DFT results

[DFT (PBE)] hexagonal MoZr₃N₄(11-20) slab [P-6m2], 6.2 Å film: mean nearest-neighbour distance = 2.119 Å, vertical distance between the film's topmost and bottommost nuclei = 4.667 Å, shortest nearest-neighbor distance = 2.022 Å
[DFT (r2SCAN)] Al3NP2 [P3m1], Ge substituting for N, 1 in 4: lattice constant a = 3.744 Å, lattice parameter c = 8.972 Å, mean dopant–nearest-neighbour distance = 2.488 Å, relative change in mean atomic volume = 8.521 %
[DFT (PBE)] tetragonal Al₂Ga(001) slab [I4/mmm], 11.7 Å film (remark: doubtful): density of electronic states g(E) within roughly 0.2 eV on either side of the Fermi level = 0.391 states/eV per atom
[DFT (PBE)] monoclinic TaYO₄ [P2₁], neutral Y vacancy, 24-atom cell: net spin magnetization integrated over the cell = 1 μB, largest atomic spin magnetic moment = 0.355 μB
[SCAN] orthorhombic TiSiO₄(010) slab [Cmmm], 15.9 Å film (remark: doubtful: it includes the strain energy of another functional's geometry): surface energy γ = 1.3 J/m2
[DFT (PBE)] tetragonal Zn₂CuAg(110) slab [P4/mmm], 4.3 Å film: mean nearest-neighbour distance = 2.608 Å, vertical distance between the film's topmost and bottommost nuclei = 2.314 Å, shortest nearest-neighbor distance = 2.559 Å
[DFT (PBEsol)] orthorhombic Cu₃Rh [Cmmm]: E_form = 0.0 eV atom⁻¹
[r2SCAN+D3(BJ)] L12 Al₃Sc, Ti at the Sc position, 12.5% Ti: density of electronic states g(E) within roughly 0.4 eV on either side of the Fermi level = 0.297 states/eV per atom
[DFT (PBE)] hexagonal Ta₂N(10-10) slab [P-31m], 18.2 Å film (remark: doubtful: it includes the strain energy of another functional's geometry): surface energy γ = 2.9 J/m2
[DFT (r2SCAN)] tetragonal TaSiAs [P4/nmm]: density of electronic states g(E) within roughly 0.4 eV on either side of the Fermi level = 0.221 states/eV per atom
[DFT-LDA] GeSb₂S₄, neutral antisite S on the Sb sublattice (site 2 of 2) in a sheet, 28-atom cell (remark: doubtful): work function = 6.1 eV
[DFT (PBEsol)] Zr2N [P42/mnm], (100) surface, 10.7 Å film: work function = 3.4 eV
[DFT (r2SCAN)] rutile IrO₂: density of electronic states g(E) within roughly 0.4 eV on either side of the Fermi level = 0.463 states/eV per atom
[MACE-MPA-0 (machine-learned potential)] hexagonal Co₃Nb(0001) slab [P6₃/mmc], 4.1 Å film: surface energy γ = 2.2 J/m2
[optB88-vdW] Ba2NbSnO6 [P4/mmm], neutral O vacancy (next to 2 Sn), 30-atom cell, from the pure elements: formation energy = 3.1 eV
[RPBE] rhombohedral GaInPAs [R3m], neutral In vacancy, 28-atom cell, from the pure elements (remark: doubtful: it includes the strain energy of another functional's geometry): formation energy = 1.7 eV
[PET-OMat-S (machine-learned potential)] BaZrPI [R3m]: V/N = 30 A^3/atom
[HSE06@PBE] argutite (GeO₂), (101) facet, 4.8 Å film: computed lowest direct band-gap energy E_dir = 5.325 eV; vs measured: bulk GeO2 (rutile, P42/mnm): band gap = 4.68 eV
[DFT (PBE)] rhombohedral ZnHg₂Cd₂Te₅ [R3m]: E_form = -0.3 eV atom⁻¹
[PBE+D3] monoclinic AgLi₂Br₃(010) slab [C2/m], 6.0 Å film: electron affinity = 3.4 eV
[MACE-MPA-0 (machine-learned potential)] W2MoGeSi5 [Cm]: V/N = 14 A^3/atom
[DFT (PBE)] cubic In [Fm-3m]: V/N = 27 A^3/atom; vs measured: In (I4/mmm): volume = 25.49 Å³/atom (diffraction)
[DFT (r2SCAN)] rhombohedral CdMgTe₂ [R3m], under -2% of biaxial strain in the (0001) plane ({111} on the underlying cubic axes): computed largest gap near E_F = 1.929 eV, computed E_LUMO − E_HOMO = 1.929 eV
[DFT (PBEsol)] monoclinic WNbGe₂Si₂(010) slab [Cm], 4.9 Å film: surface energy γ = 2.3 J/m2